{"compound": "H5MnSc", "space_group": "C2/c", "method": "HISS", "remark": "doubtful", "mean atomic volume [Å³ per atom]": 7}
{"compound": "F3In2Sb3Sc2", "space_group": "C2", "method": "LAK", "remark": "doubtful: it includes the strain energy of another functional's geometry", "ΔEf [eV atom⁻¹]": -1.7}
{"compound": "orthorhombic barium titanium oxide", "system": "applied [001]–[010] shear of +5.4%", "measured": "unstrained BaTiO3 (tetragonal perovskite): band gap 3.2 eV (approximate value)", "method": "HSE", "computed electronic band gap [eV]": 3.5}
{"compound": "Ag8In3Sn", "space_group": "R3m", "system": "under uniaxial strain of +3% in the [0001] direction, other dimensions fixed", "method": "r²SCAN", "nearest-neighbor distance averaged over all atoms [Å]": 2.936, "d_min(In–first shell) [Å]": 3.227, "longest center-to-vertex distance in the In coordination polyhedron [Å]": 3.490}
{"compound": "C10H10F6IN2P", "space_group": "C2/m", "measured": "volume 12.51 Å³/atom (240 K, diffraction)", "method": "PET-MAD-S 1.6+D3(BJ) (machine-learned potential)", "mean atomic volume [Å³ per atom]": 12}
{"compound": "MgO16P4Pb2Zn", "space_group": "C2/m", "method": "SevenNet-0 (machine-learned potential)", "remark": "without LO-TO splitting", "top zone-centre optical mode [1/cm]": 1109}
{"compound": "Al2GaIn2P5", "space_group": "I-4m2", "method": "GFN1-xTB (tight binding)", "mean atomic volume [Å³ per atom]": 23}
{"compound": "copper(I) perrhenate (CuReO4)", "space_group": "I41cd", "method": "HSE", "remark": "doubtful", "direction-averaged hole mass mh (harmonic mean) [m₀]": 7.524}
{"compound": "HfSSe", "space_group": "P63mc", "method": "rSCAN", "computed electronic band gap [eV]": 1.1}
{"compound": "KLiSeO4", "space_group": "Imm2", "system": "F-43m order", "method": "HSE", "computed electronic band gap [eV]": 5.8}
{"compound": "Ca2V3O8", "space_group": "C2/m", "system": "-0.75% biaxial strain in the (001) plane", "method": "PBEsol+DMFT", "computed electronic band gap [eV]": 0.4}
{"compound": "alpha-PbO2-type magnesium dihydride", "system": "[010] axis strained uniaxially by +0.8%", "measured": "MgH2 (Pbcn): a = 4.521, b = 5.438, c = 4.934 Å (295 K, powder diffraction, on the paper's own axes); unstrained MgH2 (tetragonal, P42/mnm): density 1.45 g/cm³ (298 K)", "method": "HSE", "cell length a [Å]": 4.458, "unit-cell parameter b [Å]": 5.440, "unit cell dimension c [Å]": 4.889, "ρ [g/cm³]": 1.474, "nearest-neighbor distance averaged over all atoms [Å]": 1.907, "d_min(H–first shell) [Å]": 1.907}
{"compound": "MgSe4Sn2Sr", "space_group": "Cmmm", "method": "GGA-PBEsol", "mean atomic volume [Å³ per atom]": 26}
{"compound": "Mn2MoN", "space_group": "P-6m2", "method": "HSE", "net magnetic moment μ [μB/atom]": 1.5}
{"compound": "Mg2InSbO6", "space_group": "R3", "method": "r²SCAN", "polycrystalline shear modulus in the Voigt-Reuss-Hill approximation [GPa]": 88.97, "aggregate Young's modulus Y (VRH) [GPa]": 227.1, "single-crystal elastic constant C11 [GPa]": 300.6, "single-crystal elastic constant C12 [GPa]": 122.6, "single-crystal elastic constant C13 [GPa]": 101.6}
{"compound": "Br6PbPd", "space_group": "R-3m", "method": "LDA", "remark": "without LO-TO splitting", "top zone-centre optical mode [1/cm]": 250}
{"compound": "L12 TiAl3", "space_group": "Pm-3m", "system": "+0.75% biaxial strain in the (001) plane", "method": "r²SCAN", "electronic density of states near the Fermi level (within about 0.2 eV) [states/eV per atom]": 0.556, "⟨vF⟩ [10⁵ m/s]": 5.376, "strain energy per atom [meV atom⁻¹]": 1.184, "⟨σ∥⟩ (tension positive) [GPa]": 1.751}
{"compound": "Pd4CuNiIn6", "space_group": "I4/mmm", "method": "r²SCAN", "cell length a [Å]": 4.594, "unit cell dimension c [Å]": 19.23, "ρ [g/cm³]": 10.12, "nearest-neighbor distance averaged over all atoms [Å]": 2.785}
{"compound": "ZrNb4", "space_group": "C2/m", "method": "HSE", "electronic density of states near the Fermi level (within about 0.2 eV) [states/eV per atom]": 1.202}
{"compound": "Zr2Nb2Ge3", "space_group": "C2/m", "system": "+2.25% biaxial strain in the (001) plane", "method": "GGA-PBEsol", "electronic density of states near the Fermi level (within about 0.2 eV) [states/eV per atom]": 0.458, "strain energy per atom [meV atom⁻¹]": 13.54, "⟨σ∥⟩ (tension positive) [GPa]": 5.131}
{"compound": "GaBSi4As2", "space_group": "I-4", "method": "PET-MAD-S 1.6 (machine-learned potential)", "mean atomic volume [Å³ per atom]": 19}
{"compound": "PtS6SnZr", "space_group": "P3m1", "method": "revTPSS", "computed electronic band gap [eV]": 0.7}
{"compound": "Ta3W13", "space_group": "Amm2", "system": "[010] axis strained uniaxially by -1%", "method": "r²SCAN", "cell length a [Å]": 6.403, "unit-cell parameter b [Å]": 8.943, "unit cell dimension c [Å]": 9.071, "ρ [g/cm³]": 18.75, "nearest-neighbor distance averaged over all atoms [Å]": 2.742, "d_min(W–first shell) [Å]": 2.729}
{"compound": "GeHf2", "space_group": "I4/mcm", "system": "[001] axis strained uniaxially by +0.5%", "method": "MACE-MPA-0 (machine-learned potential)", "strain energy per atom [meV atom⁻¹]": 0.281, "uniaxial normal stress (compression negative) [GPa]": 0.926}